DFT results

Within PBEsol, LaFe4P12 in Im-3 (+1% biaxial strain in the (001) plane) (remark: doubtful) is found to have a density of states within about 0.4 eV of the Fermi level of 0.295 states/eV per atom. PbSiGe2 in P-4m2 was studied in SCAN (remark: doubtful: it includes the strain energy of another functional's geometry), where its formation energy equals 0.20 eV/atom. Within PBE, HfTi3O8 in C2/m (+1.6% [001] uniaxial strain) is found to have a lattice constant a of 9.291 Å, a lattice constant b of 6.066 Å, a lattice constant c of 4.783 Å, a density of 5.545 g/cm³, a mean distance to the nearest neighbour of 1.974 Å and a shortest distance from Ti to its first shell of neighbours of 1.951 Å. Within LDA, fluorite-type NiSi2 (-1.5% [001] uniaxial strain) is found to have a density of states within about 0.2 eV of the Fermi level of 0.290 states/eV per atom, a mean Fermi velocity of 6.523 10⁵ m/s, an energy relative to the unstrained cell of 0.708 meV/atom and a uniaxial stress, positive in tension of -1.429 GPa. Within WC, CuPt-type InGaP2 (+1% [0001] uniaxial strain) is found to have an electron effective mass of 0.07 m_e. Experimentally, InGaP2 (partially ordered, R3m) has an electron mass of 0.08 m_e (film, from linear shift of interface free-electron to acceptor line in GaAs/InGaP2 heterostructure, magneto-photoluminescence). Within rSCAN, rock-salt TiC in Fm-3m (at 2.5 GPa) is found to have a density of states within about 0.2 eV of the Fermi level of 0.130 states/eV per atom. VW in R-3m was studied in r2SCAN, where its density of states within about 0.2 eV of the Fermi level equals 1.003 states/eV per atom and its mean Fermi velocity equals 4.811 10⁵ m/s. Within HSEsol, PbBeS2 in P-6m2 is found to have a calculated smallest direct gap of 1.672 eV. Within r2SCAN+rVV10, Sn7Si in P-43m is found to have a bulk modulus of 49 GPa. open-framework Si (Si24) in Cmcm (at p = 2 GPa) was studied in HSE06@PBE, where its calculated smallest direct gap equals 1.092 eV. As measured, Si (Cmcm) at ambient pressure has a smallest direct gap of 1.39 eV (powder, optical absorption edge). CdSn2As2 in R-3m was studied in PET-MAD-S 1.6 (machine-learned potential), where its lowest optical phonon at the zone centre (negative if imaginary) equals 59.76 cm⁻¹. PtNiSi2 in Pmn21 was studied in PBEsol, where its lattice constant a equals 3.499 Å, its lattice constant b equals 5.340 Å, its lattice constant c equals 5.755 Å, its density equals 9.572 g/cm³, its mean distance to the nearest neighbour equals 2.345 Å and its shortest distance from Ni to its first shell of neighbours equals 2.348 Å. Within PBE, GeSiO4 in P21/c (-1% [100] uniaxial strain) is found to have a volume of 8.8 Å³/atom. Na2Bi2SO3 in Imm2 was studied in HSE06@PBE, where its calculated band gap equals 2.18 eV. Within PBE, MnFe3 in P4/mmm (remark: doubtful: it includes the strain energy of another functional's geometry) is found to have a formation energy of 0.07 eV/atom. Al4TeSe2S in P3m1 was studied in PET-MAD-S 1.6+D3(BJ) (machine-learned potential), where its volume equals 25.7 Å³/atom. Ba3ZrTi2O9 in P4mm was studied in r2SCAN, where its volume equals 13.5 Å³/atom. Within PBEsol, Ba2ZnSb2 in Ibam (+1% equibiaxial strain in (001)) is found to have a lattice constant a of 7.205 Å, a lattice constant b of 14.19 Å, a lattice constant c of 6.881 Å, a density of 5.510 g/cm³, a mean distance to the nearest neighbour of 2.993 Å and a shortest distance from Zn to its first shell of neighbours of 2.762 Å. In the lab, Ba2ZnSb2 (Ibam) shows a = 7.192, b = 14.133, c = 6.96 Å (200 K, diffraction, on the paper's own axes). Within HSE06@PBE, Mo3SnS5Se3 in P3m1 is found to have a calculated band gap of 0.61 eV. Within PBE, CuCdO2 in P4/nmm is found to have a calculated band gap of 0.00 eV. Within PBEsol, colquiriite-type LiCaCrF6 is found to have a calculated band gap of 2.34 eV. Within PBE+D3(BJ), InGaS2 in P-6m2 is found to have a formation energy of -0.64 eV/atom. Within PBE, TaWCo4 in F-43m (ferromagnetic order) is found to have a density of states within about 0.2 eV of the Fermi level of 1.629 states/eV per atom, a spin polarisation near the Fermi level of -17.32 % and a largest spin moment on one atom of 0.322 μB. Within rev-vdW-DF2, TeMoN3F3 in Cm is found to have an electron effective mass of 0.26 m_e. Within optB88-vdW, AuAgSc2 in Fm-3m (remark: without LO-TO splitting) is found to have a highest zone-center phonon of 203 cm-1. ZrPtSi in P4222 was studied in PBEsol, where its volume equals 19.0 Å³/atom. Measurements on ZrPtSi (Pnma) find a volume of 16.17 Å³/atom (295 K, diffraction). Within GFN1-xTB (tight binding), InAl2P3 in P3m1 (at p = 4 GPa) is found to have a volume of 21.9 Å³/atom. La2Ti2O5Te in P4/mmm was studied in PBEsol, where its formation energy equals -2.65 eV/atom. Within HSE06@PBE, W2Mo2Se7Te in Cm (+0.75% equibiaxial strain in (100)) is found to have a calculated smallest direct gap of 1.548 eV. Within RPBE, LaFeNi4 in P-6m2 (+2.25% equibiaxial strain in (0001)) is found to have a calculated band gap of 0.00 eV. Within PBEsol, AlB4P5 in Cm is found to have a volume of 13.1 Å³/atom. RbAsF6 in R-3 (uniaxial [0001] strain of -2.4%, laterally clamped) was studied in HSE06@PBE, where its calculated smallest direct gap equals 7.644 eV.